First-principles data

MnCoPdNi (space group Pmm2) by MACE-MPA-0 (machine-learned potential) -> atomic volume 13 Å³/atom
AgScTe2 (space group I-42d), external pressure of 1 GPa by GGA-PBE -> ΔH relative to P-4m2 -3.12 meV atom⁻¹
KEuSb3 (space group Fddd) by PBE+U -> a-axis length 9.749 Å, cell parameter along the b axis 14.46 Å, cell parameter along the c axis 19.70 Å
Mo2S3Se (space group P21/m) by GW (G0W0@PBE) -> computed band gap 1.0 eV [experiment: Mo2S3Se (alloy, P63/mmc): optical gap 1.79 eV (1 layer, photoluminescence)]
PbCd2V2O8 (space group R-3m) by PBE+U -> formation energy from the elements -1.9 eV per atom
cubic PbZrO3 (space group Pm-3m) by GGA-PBE (remark: without LO-TO splitting) -> highest phonon wavenumber at q = 0 (without LO–TO splitting) 520 1/cm
ZrWSiN (space group R3m), at 20 GPa by LDA -> a-axis length 3.071 Å, cell parameter along the c axis 18.62 Å, density 10.38 g/cc, average nearest-neighbour interatomic distance 2.207 Å, shortest Si nearest-neighbour distance 2.544 Å, maximum distance from Si to its first-shell neighbors 2.740 Å
Ge3Si (space group P3m1), uniaxially strained by -0.5% along [0001] by Tersoff (force field) (remark: without LO-TO splitting) -> highest phonon wavenumber at q = 0 (without LO–TO splitting) 431 1/cm
Zr5Sn3O (space group P63/mcm) by r²SCAN -> atomic volume 20 Å³/atom
L12-ordered Cu3Ag, -2% isotropic strain within the (001) plane by r²SCAN -> density 9.693 g/cc, average nearest-neighbour interatomic distance 2.585 Å, shortest Cu nearest-neighbour distance 2.585 Å, maximum distance from Cu to its first-shell neighbors 2.646 Å, strain perpendicular to the (001) plane 2.619 %
PbSiGe2 (space group P-4m2) by r²SCAN -> atomic volume 26 Å³/atom
Sn2GeSeTe2 (space group P-3m1), +1.6% isotropic strain within the (0001) plane by BLYP (remark: doubtful) -> E_strain 3.319 meV atom⁻¹
sc arsenic by GGA-PBE (remark: doubtful) -> DOS near E_F (about ±0.2 eV) 0.422 states/eV per atom
Ti4Ta3VC8 (space group C2/m), -1.2% uniaxial strain along [001] by r²SCAN (remark: doubtful: the average over energy may be far from the value at the Fermi level itself, and can even change the other way) -> DOS near E_F (about ±0.4 eV) 0.326 states/eV per atom
TiGeO4 (space group Pmmm), uniaxially strained by +2% along [100] by HSE06 -> computed direct band gap 2.847 eV
cobalt aluminide (CoAl) (space group R-3m) by GGA-PBEsol -> density 5.971 g/cc, average nearest-neighbour interatomic distance 2.466 Å, a-axis length 2.680 Å, cell parameter along the c axis 11.53 Å, minimum pair distance r_min around Co sites 2.466 Å [experiment: CoAl (B2, Pm-3m): density 6.14 g/cm³ (from lattice parameters)]
lithium niobate-type TiFeO3 by r²SCAN+rVV10 -> magnetic moment per atom 0.8 μB per atom
In2AlP2Sb (space group Imm2) by PBE+D3 -> atomic volume 27 Å³/atom
BiIn3O6 (space group R3) by GGA-PBEsol -> directional harmonic mean hole mass ⟨1/m_h*⟩⁻¹ 2.315 mₑ
SnS2, sheet, +1.5% biaxial strain in its plane by PET-MAD-S 1.6 (machine-learned potential) (remark: without LO-TO splitting) -> highest phonon wavenumber at q = 0 (without LO–TO splitting) 358 1/cm
VW2MoSe8 (space group P-6m2) by GGA-PBE -> magnetic moment per atom 0.1 μB per atom
HfSiC2 (space group Pm) by GGA-PBE -> effective mass of electrons 0.79 mₑ
zinc-blende InAs (space group F-43m), +2.4% biaxial strain in the (111) plane by CHGNet 0.3.0 (machine-learned potential) -> lowest ω_opt(Γ) (< 0 if imaginary) 113.6 1/cm
tetragonal LaVO4 (space group I41/amd), +1% biaxial strain in the (100) plane by r²SCAN -> cell parameter along the c axis 6.615 Å, density 4.559 g/cc, average nearest-neighbour interatomic distance 1.842 Å, shortest La nearest-neighbour distance 2.456 Å, maximum distance from La to its first-shell neighbors 2.582 Å, strain perpendicular to the (100) plane -0.581 % [experiment: unstrained LaVO4 (I41/amd): a = 7.457, c = 6.548 Å (powder)]
Sr3HfCr2O9 (space group C2/m) by PBE+U -> a-axis length 7.887 Å, cell parameter along the b axis 7.944 Å, cell parameter along the c axis 12.53 Å, lattice angle β of the conventional cell 108.2 °
Ga2AlP3 (space group P3m1), -0.5% isotropic strain within the (11-20) plane by GGA-PBE -> atomic volume 21 Å³/atom
4H-Au (space group P63/mmc) by GGA-PBE -> density 18.21 g/cc, average nearest-neighbour interatomic distance 2.913 Å, a-axis length 2.913 Å, cell parameter along the c axis 9.775 Å, Au-site bond length averaged over the 12 nearest neighbours 2.940 Å [experiment: Au (fc cubic, Fm-3m): density 19.3 g/cm³ (293 K)]
trigonal magnesium bismuthide by optB86b-vdW -> atomic volume 28 Å³/atom
SnBiSbTe4, 2D slab by GGA-PBE -> ionization energy 5.1 eV
In4AlP2As3 (space group I-4m2) by PET-OMat-S (machine-learned potential) -> atomic volume 27 Å³/atom
AlGaAs2 (space group F-43m) by r²SCAN (remark: doubtful: it includes the strain energy of another functional's geometry) -> energy relative to the P-4m2 ordering -0.922 meV atom⁻¹
NbTaSi2 (space group Pmmm) by LAK -> atomic volume 16 Å³/atom